Computed values

thenardite (Na2SO4) (Fddd)
functional: revPBE+D3
electronic part of the relative permittivity (εel): 2.25

BaGa₂Ge₂O₈ (P2₁/c, #14)
functional: B3LYP
cell volume per atom: 16.3 Å³ per atom
expt.: volume 15.61 Å³/atom (diffraction)

SbSeI (Pnma, #62)
functional: RPBE
remark: it relaxed far from the starting structure
cell volume per atom: 51.1 Å³ per atom
expt.: volume 31.15 Å³/atom (diffraction)

BaTi₄O₉ (Pmmn, #59), geometry optimized at the r²SCAN-D4 level
functional: DFT (r2SCAN)
electronic part of the relative permittivity (εel): 5.22

marcasite-type CrSb₂
functional: DFT-PBEsol
cell volume per atom: 21.9 Å³ per atom
expt.: volume 22.59 Å³/atom (diffraction)

hemimorphite (Zn₄Si₂O₇(OH)₂·H₂O)
functional: LAK
cell volume per atom: 11.7 Å³ per atom
expt.: volume 11.46 Å³/atom (70 K, diffraction)

antifluorite Be₂B (Fm3̄m, #225)
functional: SCAN
bulk modulus B: 150 GPa
expt.: bulk modulus 126 GPa (ceramic, ultrasonic velocity)

Ba3Sr2Ti5O15 (C2/m)
functional: r²SCAN+rVV10
formation energy: -3.50 eV atom⁻¹